DFT results

In3AlP2As2 (Cm, monoclinic), +4.5% biaxial strain in the (100) plane
functional: DFT (PBEsol)
lattice constant a: 13.43 Å
lattice constant b: 4.333 Å
lattice constant c: 7.521 Å
density: 4.506 g/cm³
mean distance to the nearest neighbour: 2.528 Å
shortest distance from In to its first shell of neighbours: 2.565 Å

CsGeClI2 (Pmm2)
functional: PET-MAD-S 1.6 (machine-learned potential)
volume: 41.0 Å³ per atom

Ca2ZnAs2 (I4/mmm, tetragonal)
functional: PBEsol+D3(BJ)
formation energy: -0.73 eV per atom

Ti2TaMoSe8 (Pmm2, orthorhombic)
functional: DFT (PBEsol)
calculated band gap: 0.00 eV

BAs (F-43m, cubic), on the lattice of BP
functional: HSE06@PBE
calculated smallest direct gap: 4.340 eV
lab value: unstrained BAs (zinc blende, F-43m): smallest direct gap 4.12 eV (300 K, spectroscopic ellipsometry)

CaIr2 (Fd-3m, cubic), on the lattice of SrIr2
functional: DFT (PBEsol)
lowest optical phonon at the zone centre (negative if imaginary): 17.25 cm⁻¹

WMo3Se8 (Pmm2, orthorhombic), +3.6% shear strain between [100] and [010]
functional: PBEsol0
calculated band gap: 1.88 eV

willemite-II Si3N4
functional: WC
volume: 9.7 Å³ per atom
lab value: Si3N4 (P63/m): volume 10.39 Å³/atom (200 K, diffraction)

Rb2Mg2SbBi (P4mm, tetragonal), +2% uniaxial strain along [001]
functional: DFT (PBE)
remark: without LO-TO splitting
highest zone-center phonon frequency: 244 cm⁻¹

Ba3BPO3 (P6_3/mmc, hexagonal), +1% biaxial strain in the (0001) plane
functional: HSE06@PBE
calculated smallest direct gap: 2.477 eV

GaAl2Bi3 (P3m1, trigonal)
functional: PET-MAD-S 1.6 (machine-learned potential)
elastic constant C44: 20.35 GPa

InAl3P4 (Pm, monoclinic)
functional: DFT (PBEsol)
hole mass (harmonic mean over directions): 0.366 m_e